η-AuSn4 (Ccce), -0.75% biaxial strain in the (001) plane by PET-OMAD-S (machine-learned potential) → volume per atom 24.6 Å^3/atom [lab value: unstrained AuSn4 (Aea2): volume 24.84 Å³/atom (diffraction)]
InGaAlAs3 (P3m1) by GW (G0W0@PBE) → calculated band-gap energy 0.90 eV
Pb2ZrTiO6 (PZT 50/50) (Pmm2), biaxially strained by -2.25% in the (100) plane by SevenNet-0 (machine-learned potential) → volume per atom 13.7 Å^3/atom
Ti2CS MAX phase, P = 2 GPa by LDA → volume per atom 11.7 Å^3/atom [lab value: Ti2CS (P63/mmc) at ambient pressure: volume 12.49 Å³/atom (diffraction)]
ordered W0.5Mo0.5N (Pmm2), under +4.5% shear between [010] and [100] by PET-MAD-S 1.6 (machine-learned potential) → strain energy 5.829 meV per atom, tangential stress 4.406 GPa
hcp Pd (P63/mmc) by PBEsol → C33 302.7 GPa, C44 33.95 GPa, Poisson's ratio from the Hill-averaged bulk and shear moduli 0.399, longitudinal wave speed cL in a polycrystal 4.670 km s⁻¹, S-wave velocity of the polycrystalline material 1.917 km s⁻¹, θD^el 263.9 K [lab value: Pd (Fm-3m): Poisson's ratio 0.39 (296 K, annealed), longitudinal speed of sound 4.599 km/s (298 K, quasi-isotropic), transverse speed of sound 1.958 km/s (298 K, quasi-isotropic); Pd (phase not stated): Debye temperature 275 K (calorimetric, at T about half the Debye temperature)]
HfO2 (hafnia) (P6422), P = 2 GPa by HSE06@PBE → calculated band-gap energy 6.11 eV [lab value: HfO2 (phase not stated) at ambient pressure: band gap 5.8 eV (approximate)]
In4Ga2PAs5 (C2), -0.75% biaxial strain in the (001) plane by PBE → volume per atom 27.1 Å^3/atom